Calculated properties

With DFT (PBEsol), we obtain for monoclinic CsAu(IO3)4 in C2 a volume of 17 Å^3/atom. As measured, it has a volume of 17.16 Å³/atom (293 K, diffraction).